Calculated properties

hybrid DFT (HSE06) predicts that Mg2Sn2As3P in C2 has a calculated bandgap of 1.4 eV.
DFT (r2SCAN) gives Nb<sub>5</sub>S<sub>4</sub> in I4/m, #87 a volumetric mass density of 6.33 g cm⁻³, an energy relative to competing phases of 12 meV per atom, an E<sub>coh</sub> per atom of 5.91 eV per atom and a Fermi-level density of states of 0.53 per eV per atom.
r2SCANh gives SnGe<sub>3</sub>O<sub>8</sub> in Immm, #71 a calculated direct band gap of 3.21 eV, a calculated E<sub>gap</sub> with SO coupling of 3.21 eV, a volumetric mass density of 6.50 g cm⁻³ and an energy relative to competing phases of 44 meV per atom.
phonons at Γ and the response to a field (r2SCAN+rVV10) predicts that InSbSe<sub>3</sub> in P2<sub>1</sub>/m, #11 has a static dielectric constant used in AMSET of 64.3 and a polar phonon effective energy ħω_eff of 20 meV.
a thermal average over PBEsol's bands (fitted to HSE06's) predicts that SnInO<sub>3</sub> in P-31m, #162 has a conduction-band conductivity mass m*<sub>σ</sub> based on HSE06 band energies of 0.246 m_e.
DFT (r2SCAN) predicts that Zr<sub>2</sub>HfN<sub>4</sub> in Pnma, #62 has a heat of formation of -1.8 eV per atom.
r2SCANh gives SnPb<sub>4</sub>S<sub>5</sub> in I4/mmm, #139 a total magnetic moment per atom of 0.0 μB/atom.
DFT (r2SCAN) predicts that Mn<sub>2</sub>BaSb<sub>2</sub> in I4/mmm, #139 has a volumetric mass density of 5.78 g cm⁻³, an energy relative to competing phases of -88 meV per atom and an E<sub>coh</sub> per atom of 3.47 eV per atom.
G0W0 with spin-orbit coupling predicts that ZnAlAsSe in R3m has a calculated bandgap of 2.7 eV.
r2SCAN+rVV10, at 300 K with vibrations gives VTe<sub>4</sub> in P4/mcc, #124 an equilibrium volume at 300 K (r2SCAN + phonons) of 29.71 Å³/atom.
TASK gives ZnLiPO<sub>4</sub> in Pna2<sub>1</sub>, #33 a calculated difference between the minimum direct gap and the fundamental gap with the TASK functional of 0.00 eV.
r2SCAN+rVV10, with independent particles predicts that In<sub>2</sub>Cd<sub>3</sub>Se<sub>6</sub> in R3, #146 (gap: own) has a maximum principal long-wavelength index of refraction of 2.65 and an E<sub>0</sub> (Wemple-DiDomenico model) of 3.9 eV.
DFT (r2SCAN) gives Sn<sub>6</sub>Mn<sub>6</sub>Er(10-10) in P6/mmm, #191 a specific surface energy of 0.9 J m⁻².
r2SCAN+rVV10 predicts that MoHg<sub>3</sub>O<sub>6</sub> in P-1, #2 has an average volume per atom of 15 Å³/atom.
DFT (r2SCAN) gives W<sub>2</sub>BiAgO<sub>8</sub>(130) in C2/m, #12 a specific surface energy of 0.4 J m⁻².
DFT (r2SCAN) gives Ni<sub>2</sub>TiB<sub>4</sub> in Immm, #71 a heat of formation of -0.6 eV per atom.
DFT (PBEsol) predicts that ZnRh<sub>2</sub>W in Fm-3m, #225 has a total magnetic moment per atom of 0.0 μB/atom.
r2SCAN, for the best-conducting or the mean polarisation gives Ti<sub>3</sub>AsN<sub>2</sub> in P6<sub>3</sub>/mmc, #194 (remark: above a zero of ε1 at 0.87 eV that is too damped to count) a lowest plasmon excitation energy (polarization-averaged or polarized along the best-conducting direction) of 16.61 eV.
DFT (r2SCAN) gives SnHfO<sub>4</sub>(010) in P2/c, #13 a specific surface energy of 1.5 J m⁻².
Meep, on r2SCAN gives Be<sub>2</sub>Ru in P6<sub>3</sub>/mmc, #194 a photomask dense-line image contrast of 94.9 % and a reticle-induced offset in best focus between two pitches of 9.6 nm.
a Pourbaix diagram (r2SCAN, with tabulated energies of ions and oxides) gives L10 PtNi in P4/mmm, #123 (pH: 7) a Gibbs free energy relative to the stable Pourbaix phases at 0.6 V and pH 7 of 0.47 eV per atom, a proportion of atoms other than O and H forming aqueous or gaseous species at 0.6 V and pH 7 of 50 % and a volume of oxygen-bearing solid decomposition products relative to the original volume at 0.6 V and pH 7 of 0.0.
DFT (r2SCAN) gives Sc<sub>3</sub>Ge<sub>7</sub> in Cmmm, #65 a r2SCAN Fermi-surface spread of the superconducting gap Δ<sub>k</sub>, including any spin-orbit correction of 61 %, a r2SCAN London penetration depth λ<sub>L</sub> in the clean limit, including any SOC correction of 52 nm, a ξ<sub>clean</sub> (r²SCAN, incl. spin-orbit coupling correction, if any) of 455 nm, a product λ⟨ω²⟩ of EPC constant and mean square phonon frequency in r2SCAN, with any SOC correction of 169 meV² and an electron-phonon-coupling-weighted log-average phonon energy of 15.0 meV.
DFT (r2SCAN) gives α-Ta<sub>5</sub>Si<sub>3</sub> an incompressibility of 230 GPa.
DFT (r2SCAN) gives VMn<sub>2</sub>Ge in Fm-3m, #225 a total magnetic moment per atom of 1.2 μB/atom.